Calculated properties

[DFT (PBE)] trigonal AuPdSn₂ [P-3m1], (11-20) face, 6.3 Å thick: work function φ = 4.15 eV
[r2SCAN meta-GGA] orthorhombic ordered Hf₀.₅Ti₀.₅Si₂ [Amm2], (010) face, 3.6 Å thick: work function φ = 4.62 eV
[DFT (PBEsol)] 3R-tantalum(IV) selenide, sheet, 2-layer slab: work function φ = 5.48 eV; vs observed: TaSe2 (P63/mmc): work function = 5.5 eV (film, 4 layers, in-situ ultraviolet photoemission)
[PW91] δ-titanium(II) hydride [Fm-3m], (111) face, 7.7 Å thick: work function φ = 4.19 eV